Calculated properties

Q: What does HSE give for MoTeS4 (P2/m, No. 10)?
A: The net spin moment is 0.33 μB per atom.

Task: estimate the r²SCAN result for FeBaO3 (Pm-3m, No. 221) (-2.25% biaxial strain in the (001) plane, other dimensions held).
Answer: net spin moment 0.79 μB per atom
As measured, unstrained FeBaO3 (cubic perovskite, Pm-3m) has a saturation moment per atom of 0.7 μB (powder, in a saturating field, magnetisation).

Task: estimate the WC result for Co2YGeAs (Fmm2, No. 42).
Answer: net spin moment 0.26 μB per atom

Task: estimate the HSE12s result for In3Zn3La3EuCa2 (Imm2, No. 44).
Answer: net spin moment 0.60 μB per atom

Task: estimate the GGA-PBEsol result for RuLaBa2O6 (R-3, No. 148) (remark: not the ground state).
Answer: net spin moment 0.30 μB per atom

Task: estimate the MS-B86bl result for AlNi7 (I4/mmm, No. 139) (+1.5% biaxial strain in the (100) plane, other dimensions held).
Answer: net spin moment 0.46 μB per atom

Task: estimate the rVV10 result for PtTiTe3S (P3m1).
Answer: net spin moment 0.04 μB per atom

Q: What does r2SCAN+rVV10 give for In2Ir3CoZr2 (C222, No. 21) (+3% biaxial strain in the (010) plane)?
A: The net spin moment is 0.17 μB per atom.

Q: What does GGA-PBEsol give for MoKCs2Br6 (Fm-3m, No. 225)?
A: The net spin moment is 0.30 μB per atom.

Task: estimate the GGA-PBEsol result for CoCeSi2 (Cmcm, No. 63).
Answer: net spin moment 0.12 μB per atom

Task: estimate the BEEF-vdW result for GdScO3 (Pnma) (-3% uniaxial strain along [001]).
Answer: net spin moment 1.40 μB per atom

Task: estimate the r²SCAN result for Fe2Pt5Mn (I4/mmm, No. 139) (remark: not the ground state).
Answer: net spin moment 1.58 μB per atom

Q: What does GGA-PBEsol give for FeIr3Al2 (P-3m1)?
A: The net spin moment is 0.69 μB per atom.

Task: estimate the HSE result for MoNbSeTe3 (P3m1, No. 156) (+1.5% biaxial strain in the (0001) plane).
Answer: net spin moment 0.15 μB per atom

Task: estimate the MS0 result for Ni2PdCoN (P4/mmm, No. 123) (remark: not the ground state).
Answer: net spin moment 0.18 μB per atom

Task: estimate the HSE result for Mn2PdNiLa2Ge4 (C222, No. 21).
Answer: net spin moment 0.88 μB per atom

Task: estimate the MS2 result for Cd3Ir2Fe (P4/mmm, No. 123) (remark: not the ground state).
Answer: net spin moment 0.52 μB per atom

Task: estimate the SCAN result for theta-manganese mononitride (+2.4% biaxial strain in the (001) plane, other dimensions held).
Answer: net spin moment 0.00 μB per atom

Task: estimate the r²SCAN result for TiCuAl (Imma).
Answer: net spin moment 0.44 μB per atom

Q: What does r2SCAN+rVV10 give for FeRhCoSi (F-43m) (-2% uniaxial strain along [001])?
A: The net spin moment is 1.39 μB per atom.

Q: What does r²SCAN give for VNbCuO6 (P1, No. 1)?
A: The net spin moment is 0.11 μB per atom.

Q: What does MS2 give for Au2Ir (I4/mmm, No. 139)?
A: The net spin moment is 0.00 μB per atom.

Task: estimate the MS-PBEl result for VCaO3 (R3c, No. 161) (on the lattice of CaNbO3).
Answer: net spin moment 0.20 μB per atom

Task: estimate the WC result for Co3RuY2 (R-3m, No. 166).
Answer: net spin moment 0.47 μB per atom

Q: What does r2SCAN+rVV10 give for InCo2Hf (Fm-3m, No. 225)?
A: The net spin moment is 0.29 μB per atom.

Q: What does PBEsol+SOC give for L10 MnIr?
A: The net spin moment is 0.00 μB per atom.

Q: What does PBEsol+D3(BJ) give for CuRb2F5 (P4/mmm, No. 123) (remark: not the ground state)?
A: The net spin moment is 0.13 μB per atom.

Task: estimate the GGA-PBEsol result for InHgMoF6 (P312, No. 149) (on the lattice of MoZnInF6).
Answer: net spin moment 0.33 μB per atom

Q: What does GGA-PBEsol give for Co2FeAl (Fm-3m) (-3% biaxial strain in the (001) plane)?
A: The net spin moment is 1.23 μB per atom.
Experiment gives unstrained Co2FeAl (Fm-3m) a saturation moment per atom of 1.32 μB (low temperature compared to Tc, SQUID magnetometry).

Task: estimate the HSEsol result for Pt2MnTa (Fmmm, No. 69).
Answer: net spin moment 0.86 μB per atom

Task: estimate the LDA result for CoSiSO2 (Pmc21, No. 26) (at 4 GPa).
Answer: net spin moment 0.21 μB per atom

Task: estimate the MS1 result for Ni7Ge (Fm-3m, No. 225) (+2.4% biaxial strain in the (001) plane).
Answer: net spin moment 0.49 μB per atom